DFT results

HfZr2GeO8 [C222] / MACE-MPA-0 (machine-learned potential) / average volume per atom: 13.7 A^3/atom
PtIrGe2 [Pmc21], +0.8% biaxial strain in the (001) plane / DFT (PBEsol) / N(E) within ~0.2 eV of EF: 0.161 states/eV per atom / ΔE vs. the undeformed cell: 1.670 meV atom⁻¹ / mean in-plane stress σ∥ (positive = tensile): 2.235 GPa
ordered Mg0.5Zn0.5O [Pmc2_1], under uniaxial strain of -1% in the [100] direction / DFT (PBEsol) / longest O bond length in the first coordination shell: 1.982 angstrom / mean strain normal to the load axis: 0.367 %
BiSbTe3 [P2/m] / PBE+D3(BJ) (remark: doubtful: the gap is so narrow that the bands may be crossed or inverted) / computed band gap: 0.07 eV
ordered YIn0.5Ga0.5O3 [P-6m2], at 6 gigapascals / GW (G0W0 from PBEsol) / computed band gap: 3.81 eV
CrS2 [Fd-3m], +1.5% equibiaxial strain in (001) / DFT (PBEsol) / net magnetization: 0.67 μ_B/atom
beta-MoGe2 / PW91 / N(E) within ~0.2 eV of EF: 0.257 states/eV per atom / Fermi velocity averaged over the Fermi surface: 3.808 10⁵ m/s
δ1-MoN / DFT (PBE) / average volume per atom: 10.2 A^3/atom; vs measured: MoN (P63mc): volume 10.01 Å³/atom (diffraction)
V2CoNiSi2 [R3m] / PET-OMat-S (machine-learned potential) / average volume per atom: 13.4 A^3/atom
wurtzite ZnS [P6_3mc], uniaxial [11-20] strain of +2.4%, laterally clamped / Stillinger-Weber (force field) / ΔE vs. the undeformed cell: 3.588 meV atom⁻¹ / σ_uniaxial (tensile > 0): 2.462 GPa
ordered Ge0.5Si2.5N4 [Pm], +2% equibiaxial strain in (001) / DFT (PBEsol) / average volume per atom: 11.0 A^3/atom
layered hexagonal AlN [P63/mmc] / PBE+D3(BJ)-ATM (remark: without LO-TO splitting) / highest-frequency Γ mode without LO–TO splitting: 694 cm⁻¹; vs measured: AlN (F-43m): highest zone-centre phonon 646 cm⁻¹ (film, infrared spectroscopic ellipsometry)
Cs2LaTa2O8 [P4/mmm] / SevenNet-0 (machine-learned potential) / formation energy per atom: -2.62 eV atom⁻¹
ordered Cd0.5Hg0.5Se [P3m1] / PW91 / C44: 11.47 GPa / Poisson's ratio νH in the Hill approximation: 0.381 / aggregate compressional wave velocity VP: 3.320 km s⁻¹ / transverse sound velocity vt of the polycrystalline aggregate: 1.458 km s⁻¹ / Debye characteristic temperature from elastic data: 158.5 K
TiCoGa5 [P4/mmm], under uniaxial strain of +1% in the [001] direction / DFT (PBE) / average volume per atom: 15.5 A^3/atom
ordered Zr0.6Hf0.4O2 [C2/m] / DFT (PBEsol) / average volume per atom: 10.7 A^3/atom
HgGeSe2 [Pmn2_1], +1.2% equibiaxial strain in (001) / DFT (PBEsol) (remark: doubtful) / hole effective mass (harmonic mean over directions): 0.485 m_e
InScN2 [Cm] / PET-OMat-S (machine-learned potential) / average volume per atom: 15.3 A^3/atom
Sb2SeTe2, ultrathin sheet, +0.75% in-plane biaxial strain / DFT (PBEsol) (remark: doubtful) / computed lowest direct band-gap energy E_dir: 0.965 eV
ordered Ti0.5Zr0.5C [P4/mmm] / revPBE / C13: 104.0 GPa / C33: 462.8 GPa / C44: 157.6 GPa / Poisson's ratio νH in the Hill approximation: 0.204 / aggregate compressional wave velocity VP: 8.796 km s⁻¹ / transverse sound velocity vt of the polycrystalline aggregate: 5.361 km s⁻¹
Co4Pd [Cmcm] / MEAM (force field) / average volume per atom: 11.9 A^3/atom
ZnAl2S4, ultrathin sheet / HSE06@PBE / EA: 3.17 eV
ordered Ba0.5Ca0.5TiO3 [P4/mmm] / DFT (PBE) / formation energy per atom: -3.23 eV atom⁻¹
La5Si5I3 [C2/m], -3% equibiaxial strain in (001) / DFT (PBEsol) / average volume per atom: 27.3 A^3/atom